1. Li2ThSnBr8 (space group P-1, #2): r2SCAN+rVV10 V/N 31.9 Å^3/atom
2. Ti2NbAuC (space group P4/mmm, #123): r2SCAN meta-GGA V/N 14.9 Å^3/atom
3. LaPd3O4 (space group Pm-3n): r2SCAN meta-GGA V/N 12.9 Å^3/atom
4. CsSrCrO4 (space group P21/m): r2SCAN+U V/N 19.6 Å^3/atom
5. C4H8ClNO2S (space group P2_1/c, #14): r2SCAN+rVV10 V/N 10.2 Å^3/atom [lab value: volume 10.75 Å³/atom (173 K, diffraction)]
6. KPSeS2 (space group Immm): r2SCAN+rVV10 V/N 26.4 Å^3/atom
7. CaMgB6O8(OH)6·3H2O (space group P2/c): r2SCAN meta-GGA V/N 8.5 Å^3/atom [lab value: volume 8.54 Å³/atom (diffraction)]
8. PuH2CP2O6 (space group C2/m, #12): r2SCAN+U V/N 11.7 Å^3/atom [lab value: volume 12.05 Å³/atom (100 K, diffraction)]
9. C4H9NO3 (space group P212121): r2SCAN+rVV10 V/N 7.9 Å^3/atom [lab value: volume 7.80 Å³/atom (12 K, diffraction)]
10. CsUPo2 (space group P63/mmc): r2SCAN+rVV10 V/N 44.0 Å^3/atom
11. NaCrVCl6 (space group P-31c, #163): r2SCAN+U V/N 23.0 Å^3/atom
12. SrSnVF6 (space group P-31c, #163): r2SCAN+U V/N 15.9 Å^3/atom
13. Ba2Ag3Zn2 (space group C2/m): r2SCAN meta-GGA V/N 26.7 Å^3/atom
14. Cs2Np3O8(SeO3)2 (space group P-1): r2SCAN meta-GGA V/N 19.4 Å^3/atom
15. CuAu5Si (space group P4/mmm, #123): r2SCAN meta-GGA V/N 16.9 Å^3/atom
16. K2MnGeBr6 (space group R-3, #148): r2SCAN+U+rVV10 V/N 30.3 Å^3/atom
17. Sr3Au2Al4 (space group C2/m, #12): r2SCAN meta-GGA V/N 26.1 Å^3/atom
18. La2Ir3Sb4 (space group Pnma, #62): r2SCAN meta-GGA V/N 23.2 Å^3/atom
19. WPtAu (space group P4/nmm): r2SCAN meta-GGA V/N 16.2 Å^3/atom
20. VSb(SeO3)4 (space group P2_1/c, #14): r2SCAN meta-GGA V/N 14.7 Å^3/atom
21. CaGd4O7 (space group P-1, #2): r2SCAN meta-GGA V/N 14.9 Å^3/atom
22. KSr2GaO4 (space group Cmcm): r2SCAN meta-GGA V/N 16.9 Å^3/atom
23. HfMoCo4 (space group F-43m, #216): r2SCAN meta-GGA V/N 13.1 Å^3/atom
24. Ba2ZnSn (space group Fm-3m, #225): r2SCAN meta-GGA V/N 36.7 Å^3/atom